DFT results

formula; space group; system; theory; mean atomic volume [Å³ per atom]; observed
Ti3ZrN4; No. 221; uniaxially strained by +1% along [001]; PBEsol; 10; -
NiCo3Si8; No. 65; -; PBEsol; 13; -
SnMgO2; No. 99; P = 2 GPa; LDA; 15; -
YSc2AlN4; I-4m2; -; PBEsol; 11; -
PdPtTe2Se2; No. 6; P = 0.5 GPa; PBE; 23; -
BaAl2B2O7; R32; -; r2SCAN; 15; -
Pt2FeCuF12; No. 2; -; PBE; 14; -
ZrHf2Se6; No. 164; -; PBE+D3(BJ); 24; -
Al3Ga2NP4; No. 8; -1.5% (100) biaxial strain; PBEsol; 18; -
BrF3; No. 36; uniaxially strained by +3% along [001]; rev-vdW-DF2; 16; unstrained BrF3 (Cmc21): volume 16.07 Å³/atom (diffraction)
Ni3Zr; No. 221; -; AM05; 13; Ni3Zr (P63/mmc): volume 13.27 Å³/atom (diffraction)
Nb6Zr2C3N5; No. 156; -1.5% (0001) biaxial strain; PET-MAD-S 1.6 (machine-learned potential); 12; -
BaNi2GeSn; No. 107; uniaxially strained by +1% along [110]; PBE; 22; -
Fe2Cr2C; No. 123; -; MACE-MPA-0 (machine-learned potential); 11; -
Zn2CuAuSi2; No. 22; -; PBEsol; 15; -
WP; No. 109; -; PBEsol; 14; WP (Pnma): volume 14.39 Å³/atom (diffraction)
K2AgGaH6; Fm-3m; at 3 GPa; PBEsol; 11; -
ZnCdTe2; No. 156; -; Stillinger-Weber (force field); 31; -
MoW4N5; No. 187; uniaxially strained by +1% along [0001]; MACE-MPA-0 (machine-learned potential); 10; -
Sc2SrB2O7; No. 155; -; r2SCAN; 17; -
Pt3Ag; Cmmm; -; MACE-MPA-0 (machine-learned potential); 16; Pt3Ag (Pm-3m): volume 14.83 Å³/atom (diffraction)
TlMn2Mo4O17; No. 164; -; PBE+U; 16; -
AlMo4Mg; No. 12; +1.2% (001) biaxial strain; PBEsol; 16; -
Sc4YN5; No. 71; -; PBE; 12; -
Ni6CoMn; No. 25; uniaxially strained by +3% along [001]; PBE; 11; -
Ag3Cu2Au3; No. 115; -3% (001) biaxial strain; EAM (force field); 15; -
NbW3O8; P2/m; -; PBEsol; 11; -
Mg3ZnTe4; P-43m; -1% biaxial strain in the (111) plane; TPSS; 32; -
TaSbO5; Pmc21; -; PET-OMat-S (machine-learned potential); 14; -
TiHfSiGeO8; No. 44; -; SevenNet-0 (machine-learned potential); 10; -
Sn2S2SeTe; No. 156; -; PBE+D3(BJ); 25; -
Ag; No. 166; uniaxially strained by +1.5% along [1-100]; r2SCAN; 17; unstrained Ag (Fm-3m): volume 17.06 Å³/atom (diffraction)